Simulation summary

| Compound | Space group | Case | Functional | Remark | Result | lab value |
|---|---|---|---|---|---|---|
| In₂GaSb₃ | P3m1, trigonal | Hf at the In position (site 2 of 2), 1-in-8 replacement | LDA | doubtful: it includes the strain energy of another functional's geometry | substitution energy 1.4 eV | - |
| Mg2CdZnO4 | P4/mmm | neutral O vacancy (next to 2 Cd and 4 Mg), 32-atom cell, from the pure elements | SevenNet-0 (machine-learned potential) | - | energy of formation 4.7 eV | - |
| CoPtNi₂Si₄(100) surface | P2₁/m, monoclinic | d_slab = 7.7 Å | GGA-PBE | - | work function φ 5.2 eV | - |
| SnGeSi₆O₁₆ | Fmmm, orthorhombic | - | AM05 | - | electron effective mass 0.39 m₀ | - |
| GaAlGeO5 | Pc | - | MACE-MPA-0 (machine-learned potential) | - | E_form -2.3 eV per atom | - |
| 4H(b)-tantalum diselenide | - | - | optB86b-vdW | doubtful: it includes the strain energy of another functional's geometry | E_form -0.8 eV per atom | - |
| TaSiC₂ | P3m1, trigonal | - | r²SCAN | - | a 3.212 angstrom; unit cell dimension c 16.39 angstrom | - |
| SrCu₂Ge₂(100) surface | I4/mmm, tetragonal | d_slab = 4.2 Å | GGA-PBEsol | doubtful | D(E) averaged from about 0.2 eV below to about 0.2 eV above EF 0.601 states/eV per atom | - |
| AuAg2 | P-3m1 | - | GGA-PBE | - | E_form 0.0 eV per atom | - |
| C54 TiGe2 | Fddd | (100) surface, 3.7 Å film | LDA | - | work function φ 4.3 eV | - |
| beryllium sulphate | I-4, tetragonal | neutral Be vacancy, 30-atom host supercell | GGA-PBEsol | - | theoretical widest gap in the density of states around EF 6.165 eV; theoretical occupied-unoccupied gap 0.385 eV | - |
| Ta₂VC₃ | Immm, orthorhombic | - | GGA-PBE | - | D(E) averaged from about 0.2 eV below to about 0.2 eV above EF 0.444 states/eV per atom | - |
| niobium disulphide | P-3m1, trigonal | sheet, 2 ML | vdW-DF | - | work function φ 5.4 eV | - |
| ScInN₂ | Pmmn, orthorhombic | - | GGA-PBE | - | directionally averaged hole effective mass (harmonic mean) 0.565 m₀ | - |
| ScTaB₂(100) surface | Pmn2₁, orthorhombic | d_slab = 7.8 Å | GGA-PBEsol | - | mean distance to the closest neighbouring atom 2.063 angstrom; extent of the slab's atomic coordinates along the surface normal 6.684 angstrom; smallest interatomic separation 1.739 angstrom | - |
| BeZnSnGeP₄(100) surface | I-4, tetragonal | d_slab = 5.4 Å | revPBE | doubtful | work function φ 4.6 eV | - |
| LaRhGe₃(100) surface | I4mm, tetragonal | d_slab = 6.7 Å | GGA-PBE | - | work function φ 3.9 eV | - |
| 3R-WS2 | R3m | sheet, 2 layers | LDA | doubtful | VBM depth below vacuum 5.4 eV | WS2 (R3m): ionisation energy 5.74 eV (film, 1 layer) |
| Co2PdNi | Pmmm | (110) surface, 4.2 Å film | EAM (force field) | - | specific surface energy 1.7 J/m2 | - |
| PtNiSi₂ | Pmc2₁, orthorhombic | - | r²SCAN | - | D(E) averaged from about 0.4 eV below to about 0.4 eV above EF 0.244 states/eV per atom | - |
| SiGe | Pm, monoclinic | neutral Si on the Ge site (site 8 of 8), 32-atom cell, Si-rich growth conditions | GGA-PBEsol | doubtful: it includes the strain energy of another functional's geometry | energy of formation 0.1 eV | - |
| LiZrSiP(100) surface | P4/nmm, tetragonal | d_slab = 5.3 Å | PET-OMat-S (machine-learned potential) | - | specific surface energy 1.7 J/m2 | - |
| luzonite-type AlGa₃As₄ | - | - | GGA-PBE | - | VRH shear modulus G 40.39 GPa; Young's modulus (Voigt–Reuss–Hill average) 99.81 GPa; AlAs–GaAs mixing energy (F-43m endmembers as reference) 2.665 meV atom⁻¹; Poisson's ratio (Voigt–Reuss–Hill average) 0.236; Vickers hardness (empirical model) 6.099 GPa; longitudinal acoustic velocity (polycrystalline average) 4.987 km/s | - |
| Li₃PS₂Se₂(100) surface | P-42₁m, tetragonal | d_slab = 15.4 Å | WC | doubtful: it includes the strain energy of another functional's geometry | specific surface energy 0.2 J/m2 | - |
| WMoTe₂S₂ | - | sheet | LAK | - | VBM depth below vacuum 5.0 eV | - |
| Sn₂S₃Se | P3m1, trigonal | neutral S vacancy (site 1 of 3), supercell size: 24 atoms, reference: pure elements | r²SCAN | doubtful: it includes the strain energy of another functional's geometry | energy of formation 1.9 eV | - |
| TiTaAl4 | Amm2 | Zn substituting for Al (site 2 of 4), 1 in 24 | PET-OMAD-S (machine-learned potential) | - | substitution energy 0.0 eV | - |
| Ga2PAs | Cm | Se substituting for As, under -0.75% of biaxial strain in the (11-20) plane ({110} on the underlying cubic axes), 25% Se | PBE+D3 | - | theoretical widest gap in the density of states around EF 0.616 eV; theoretical occupied-unoccupied gap 0.000 eV | undoped Ga2PAs (alloy, F-43m): band gap 2.0 eV (300 K) |
| layered LCO | R-3m, rhombohedral | - | optB86b-vdW | doubtful: it includes the strain energy of another functional's geometry | E_form -1.7 eV per atom | formation enthalpy -678.1 kJ/mol (powder, 298 K, high-temperature oxide melt drop solution calorimetry) |
| HgTi₃ | Pm-3m, cubic | Ga at the Hg position, 1-in-8 replacement | LDA | - | a 4.022 angstrom; ⟨dNN⟩ (dopant site, 12-fold coordination) 2.783 angstrom; lattice volume change on a per-atom basis -1.050 % | - |
| Y₂AlSnSi₂(010) surface | C2/m, monoclinic | d_slab = 6.2 Å | GGA-PBE | - | D(E) averaged from about 0.2 eV below to about 0.2 eV above EF 0.514 states/eV per atom | - |
| rock-salt scandium mononitride | Fm-3m, cubic | neutral F interstitial, 32-atom cell, N-rich growth conditions | GGA-PBE | - | energy of formation 1.1 eV | - |